Computed values

| Formula | Symmetry | Case | measured | Theory | Remark | Result |
|---|---|---|---|---|---|---|
| Hf₂ZrTiO₈ | P4̄2m | +1.5% uniaxial strain along [100], other dimensions held | - | DFT-PBEsol | doubtful | electron effective mass m* 2.12 m0 |
| ordered W₀.₂₅Mo₀.₇₅N | P2/m | -1.2% biaxial strain in the (010) plane | - | PET-OMAD-S (machine-learned potential) | - | energy relative to the unstrained structure 4.988 meV per atom; mean in-plane stress (negative in compression) -6.973 GPa |
| 24R-silicon carbide | - | - | band gap 2.73 eV (24-layer polytype, optical) | optB88-vdW | - | calculated VBM–CBM gap 1.88 eV |
| HfSi₅N₈ | R3̄m | - | - | GFN1-xTB (tight binding) | without LO-TO splitting | highest optical phonon frequency at Γ 759 1/cm |
| sodium arsenide | Fm3̄m | -1% uniaxial strain along [110] | - | GW (G₀W₀@PBE) | - | calculated lowest direct bandgap 0.724 eV |
| NGO | Pm3̄m | - | NdGaO3 (orthorhombic, Pnma): density 7.57 g/cm³ (single crystal) | DFT-PBE | - | density 7.458 g/cm^3; mean nearest-neighbour distance 2.100 Å; a-axis length 3.878 Å; ⟨d⟩ from the Ga site to its 6 NNs 1.939 Å |
| ZnGeO₂ | C2/m | - | - | rev-vdW-DF2 | - | electron effective mass m* 0.21 m0 |
| MgAgCu | Imma | - | - | EAM (force field) | - | lowest ω_opt(Γ) (< 0 if imaginary) -34.52 1/cm |
| Sn₂HfGeP₄ | Cm | - | - | DFT-PBEsol | - | average distance from the P site to its first coordination shell 2.508 Å |
| Ag₅FCl₄ | I4/mmm | +1% biaxial strain in the (100) plane | - | DFT-PBEsol | - | unit cell dimension c 5.252 Å; density 5.663 g/cm^3; mean nearest-neighbour distance 2.504 Å; shortest F nearest-neighbour distance 2.404 Å; d_max from F to its first coordination shell 2.626 Å; out-of-plane strain normal to (100) -1.543 % |
| TaVN2 | P-6m2 | P-6m2 order with 100% unlike pairs | - | DFT (r2SCAN) | - | calculated VBM–CBM gap 0.00 eV |
| α-gallium(III) nitride | - | +3% biaxial strain in the (11-20) plane, other dimensions held | - | DFT-PBEsol | - | lowest ω_opt(Γ) (< 0 if imaginary) 136.4 1/cm |
| Hf₂P | P6̄2m | -3% biaxial strain in the (0001) plane | - | DFT-PBEsol | - | volume per atom 16.8 Å³ per atom |
| ordered W₀.₅Mo₀.₅O₃ | P2₁/m | at 12 GPa | - | DFT (LDA) | - | volume per atom 12.8 Å³ per atom |
| PTO | R3m | +1% uniaxial strain along [0001] | unstrained PbTiO3 (P4mm): volume 12.63 Å³/atom (diffraction) | MACE-MPA-0 (machine-learned potential) | - | volume per atom 13.1 Å³ per atom |
| Pt₃NiGeSi₃ | Pm | - | - | SevenNet-l3i5 (machine-learned potential) | - | volume per atom 14.9 Å³ per atom |
| elpasolite-type Cs₂AgInF₆ | - | - | - | DFT-PBEsol | - | polycrystalline shear modulus in the Voigt-Reuss-Hill approximation 13.88 GPa; aggregate Young's modulus Y (VRH) 37.96 GPa; second-order elastic constant C11 68.10 GPa; second-order elastic constant C12 37.68 GPa; second-order elastic constant C44 13.05 GPa; Poisson's ratio (Voigt–Reuss–Hill average) 0.368 |
| LiIn₃ | P6₃/mmc | - | - | PET-OMat-S (machine-learned potential) | - | volume per atom 24.2 Å³ per atom |
| Cs₂HgF₄ | I4/mmm | +3% biaxial strain in the (001) plane | - | DFT (LDA) | without LO-TO splitting | highest optical phonon frequency at Γ 384 1/cm |
| rhombohedral potassium niobium oxide | R3m | +2% biaxial strain in the (0001) plane, other dimensions held | - | DFT-PBE | - | energy relative to the unstrained structure 7.650 meV per atom; mean in-plane stress (negative in compression) 4.461 GPa |
| Cd8S2Se3Te3 | Pm | - | - | PBE0@PBE | - | calculated lowest direct bandgap 1.533 eV |
| CoNi₂Si₆ | Immm | - | - | DFT (LDA) | - | d_max from Co to its first coordination shell 2.293 Å |
| WCrSiN | Pmm2 | - | - | revPBE | doubtful | formation energy from the elements -0.13 eV atom⁻¹ |
| Co5Pd3 | C2/m | -1.5% uniaxial strain along [010] | - | PET-OMat-S (machine-learned potential) | - | energy relative to the unstrained structure 2.146 meV per atom; uniaxial tensile stress (negative in compression) -3.728 GPa |